DFT results

compound & space group & method & remark & result & lab value \\
\hline
TmPt$_{3}$Ag$_{2}$ & R3m & r2SCAN & - & crystal density 15.01 g/cm^3; energy relative to the most stable decomposition products 149 meV/atom; electronic DOS g(E$_{F}$) 0.33 per eV per atom & - \\
CsPbF$_{3}$ & R3c & r2SCAN+rVV10 & - & V/N 21.5 Å^3/atom & volume 21.84 Å³/atom (diffraction) \\
TiOsSi & Ima2 & PBE & - & crystal density 10.20 g/cm^3; energy relative to the most stable decomposition products -118 meV/atom; cohesive energy 6.86 eV atom⁻¹; electronic DOS g(E$_{F}$) 0.32 per eV per atom & - \\
Gd7O3N5 & R3m & PBE & - & max. atomic moment 6.83 μB; μ$_{0M}$ 1.68 T; ferromagnetic stabilization energy relative to the lowest competing magnetic order -5.7 meV per magnetic atom & - \\
Ba$_{4}$Co$_{3}$O$_{7}$ & I-43m & a learned potential & - & energy of the lowest competing structure found in a search relative to this crystal (both relaxed with a machine-learning potential, not DFT) -82 meV/atom & - \\
Cs2Co2O5 & Cmcm & r2SCAN+U & - & crystal density 3.86 g/cm^3 & - \\
CeMnAsO & P4/nmm & r2SCAN & - & crystal density 6.46 g/cm^3; energy relative to the most stable decomposition products -130 meV/atom; cohesive energy 5.36 eV atom⁻¹ & - \\
GdBiNb2O8 & C2 & r2SCAN & the magnetic order is undecided & net magnetization 0.58 μB per atom & - \\